Computed values

Compound & Symmetry & Case & Method & Remark & Result & experiment \\
\hline
AgAlO2 & P4/mmm & - & MACE-MPA-0 (machine-learned potential) & doubtful: it includes the strain energy of another functional's geometry & formation energy -1.48 eV per atom & - \\
CsLiO & Cmcm & - & rSCAN & - & calculated band gap 1.95 eV & - \\
FeAlN2O8 & C2 & - & SevenNet-l3i5 (machine-learned potential) & - & lowest optical phonon at the zone centre (negative if imaginary) 103.0 cm⁻¹ & - \\
SnSi5C6 & P3m1 & +2.4% biaxial strain in the (0001) plane & PBE+D3 & - & hole mass (harmonic mean over directions) 0.635 m_e & - \\
GeSi5 & I-4m2 & - & LAK & - & calculated band gap 1.11 eV & - \\
Se & C2/m & - & r2SCAN & - & shortest distance from Se to its first shell of neighbours 2.616 Å; longest distance from Se to its first shell of neighbours 3.139 Å & - \\
YTaO4 & Cmmm & - & LDA & doubtful & mean electron effective mass 0.86 electron masses & - \\
LaB6 & Pm-3m & uniaxial strain ∥ [001]: +1.5%, transverse dimensions constant & SCAN & - & density of states within about 0.2 eV of the Fermi level 0.127 states/eV per atom; energy relative to the unstrained cell 3.338 meV/atom; uniaxial stress, positive in tension 7.153 GPa & - \\
6H-SiC & P6_3mc & under biaxial strain of +1.5% in the (0001) plane & HSE06@PBE & - & calculated smallest direct gap 4.164 eV & unstrained SiC (3C, F-43m): smallest direct gap = 6.0 eV (298 K) \\
cubic SrTiO3 & - & under biaxial strain of +2.4% in the (110) plane & PBE & - & lowest optical phonon at the zone centre (negative if imaginary) -229.6 cm⁻¹ & - \\
TaSn2S3Se3 & P3m1 & at 1.5 GPa & LDA & - & volume 20.9 Å³ per atom & - \\
Ta2O5 & C2/m & under biaxial strain of -1% in the (001) plane & optB88-vdW & doubtful & hole mass (harmonic mean over directions) 1.318 m_e & - \\
ordered Ge0.25Si0.75O2 & P2/m & under biaxial strain of +1% in the (001) plane & LDA & - & hole mass (harmonic mean over directions) 1.271 m_e & - \\
Fe8CN & Fm-3m & - & PBE & - & calculated band gap 0.00 eV & - \\
TiN & - & under biaxial strain of -1.5% in the (001) plane & AM05 & - & lowest optical phonon at the zone centre (negative if imaginary) 517.6 cm⁻¹ & - \\
ordered Zr0.4Ti0.6N & R-3m & under biaxial strain of -3% in the (0001) plane & PBEsol & - & density of states within about 0.2 eV of the Fermi level 0.368 states/eV per atom; energy relative to the unstrained cell 28.98 meV/atom; mean in-plane stress, positive in tension -15.43 GPa & - \\
YB6 & Pm-3m & - & r2SCAN & - & bulk modulus 180 GPa & bulk modulus = 165.9 GPa (cubic CaB6-type, 300 K, synchrotron X-ray diffraction in diamond anvil cell) \\
In2GaAl3P6 & P-4m2 & -3% biaxial strain in the (110) plane & PBEsol & - & hole mass (harmonic mean over directions) 0.259 m_e; energy relative to the unstrained cell 14.91 meV/atom; mean in-plane stress, positive in tension -3.749 GPa & - \\
In3GaTe2Se2 & P3m1 & - & PBE+D3(BJ) & - & formation energy -0.36 eV per atom & - \\
LaGdCuO4 & Cmcm & - & SevenNet-l3i5 (machine-learned potential) & - & bulk modulus 123 GPa & - \\
tetragonal BaO2 & I4/mmm & - & PBEsol & - & formation energy -1.94 eV per atom & formation enthalpy = -634.2 kJ/mol, or -2.191 eV/atom (298 K, Kubaschewski thermochemical tables) \\
MgI2 & - & sheet, -1.6% uniaxial strain in its plane, at right angles to a shortest lattice vector & vdW-DF-cx & - & energy relative to the unstrained cell 1.181 meV/atom; uniaxial stress, positive in tension -0.499 N/m & - \\
CuPt-ordered Ga0.5Al0.5As & - & - & GFN1-xTB (tight binding) & - & volume 22.8 Å³ per atom & - \\
ScTi3C4 & Cmmm & under biaxial strain of -1.5% in the (010) plane & PBE & - & density of states within about 0.2 eV of the Fermi level 0.259 states/eV per atom; energy relative to the unstrained cell 8.012 meV/atom; mean in-plane stress, positive in tension -8.337 GPa & - \\